Task: estimate the r2SCAN result for Eu₂ON (P4/mmm).
Answer: incompressibility 116 GPa

Task: estimate the r2SCAN result for Nb₃Ni₂₀Be₆ (Fm3̄m).
Answer: density 8.22 g/cm³, energy relative to the most stable decomposition products 77 meV/atom, E_coh 4.89 eV atom⁻¹ and total DOS at the Fermi energy 0.65 per eV per atom

Q: What does r2SCAN+rVV10 give for Ge2As2Te (Cmc21)?
A: The gravimetric O₂ uptake in the first step is 7.6 %.

Task: estimate the PBE result for DyNiGe2 (Immm).
Answer: V/N 17.8 Å³/atom
Experimentally, it has a volume of 18.22 Å³/atom (293 K, diffraction).

Task: estimate the r2SCAN result for Y₂Pt₃Zn (Pmc2₁).
Answer: V/N 19.5 Å³/atom

Q: What does r2SCAN give for TiRu₂Zn (Fm3̄m)?
A: The density is 9.45 g/cm³, the energy relative to the most stable decomposition products is 101 meV/atom, the E_coh is 5.06 eV atom⁻¹ and the total DOS at the Fermi energy is 1.35 per eV per atom.

Task: estimate the r2SCAN+U result for TlMn₂F₅ (Cmmm).
Answer: V/N 14.8 Å³/atom

Task: estimate the r2SCAN result for Ca₂HfZrO₆ (P2₁/c).
Answer: density 5.79 g/cm³, energy relative to the most stable decomposition products 0 meV/atom and E_coh 6.95 eV atom⁻¹

Task: estimate the rev-vdW-DF2 result for rhombohedral Sb₂Te₃.
Answer: calculated ΔE (lowest direct gap − fundamental gap, free-standing 1L) 0.13 eV, monolayer ionization potential 5.17 eV, vacuum level offset ΔE_vac between the two sides of an isolated layer 0.00 eV, calculated band gap shift of the free-standing single layer relative to the bulk 0.72 eV and areal magnetization of an isolated monolayer 0 μB per nm²

Q: What does r2SCAN give for CsAuF6 (F-43m)?
A: The net magnetization is 0.00 μ_B/atom.

Task: estimate the r2SCAN+rVV10 result for RaBr₂ (P4₂/mnm).
Answer: heat of formation -2.34 eV atom⁻¹

Q: What does r2SCAN+rVV10 give for Ag17Te2 (P-1)?
A: The density is 9.49 g/cm³, the energy relative to the most stable decomposition products is 28 meV/atom, the E_coh is 3.10 eV atom⁻¹ and the total DOS at the Fermi energy is 0.20 per eV per atom.